derived from AMSET without the carriers' screening of phonons (r²SCAN's bands fitted to HSE06's, with spin-orbit coupling), and from the phonons' Boltzmann equation (r²SCAN+rVV10) gives Ag₃Au₃Ta₂Te₈ in R3m (temperature: 300) a figure of merit zT at 300 K and optimal hole doping, with κ_l from first principles of 0.23.
r²SCAN predicts that CuBe in P2₁3 has a net spin moment of 0.00 μ_B/atom.
GGA-PBEsol gives HfTi₃Nb₂Sb₂ in Pmm2 a volume per atom of 18.0 A^3/atom.
r²SCAN+rVV10 gives Sb₂PTe₃I₃ (10-10) in P31m a surface energy of 0.41 J/m2.
r²SCAN gives RuP (11-1) in P-1 a surface energy of 1.47 J/m2.
r²SCAN predicts that DyCu2Al3 in P6/mmm (remark: 4f moments left out) has a net spin moment of 0.00 μ_B/atom.
r²SCAN predicts that TaO₂ in Pca2₁ has a volume per atom of 10.5 A^3/atom. When TaO2 (I41/a) is measured, the volume is 11.31 Å³/atom (diffraction).
r²SCAN predicts that Ca3Pt2Ga2 in Pbcm has a bulk modulus B of 68 GPa.
r²SCAN gives K6NaMg7H8F13 in Pmm2 a volume per atom of 12.5 A^3/atom.
r²SCAN+rVV10 predicts that MoB₂S₄ in P3m1 has a shear modulus of 43 GPa and an elastic modulus (E) of 104 GPa.
AMSET without the carriers' screening of phonons (r²SCAN's bands fitted to HSE06's, with spin-orbit coupling) gives MgTe₉ in C2 (temperature: 600, bands: hse06, carriers: holes, doping: 19) an AMSET-predicted Seebeck coefficient α at n_h = 10¹⁹ cm⁻³ and T = 600 K of 292 μV K⁻¹, an AMSET power factor S²σ at optimal hole doping at 600 K of 5.6 μW/(cm K²), a doping-optimised p-type AMSET power factor along the most favourable axis at 600 K of 7.7 μW/(cm K²), a best-to-worst-axis S²σ ratio at 600 K from AMSET, at the hole concentration that maximises the best-axis S²σ of 4.8 and a figure of merit zT at 600 K and optimal hole doping, using an assumed value of κ_l of 0.30.
r²SCAN+rVV10 gives Cs₂CaTe₂ in Cmc2₁ a shear modulus of 7 GPa and an elastic modulus (E) of 18 GPa.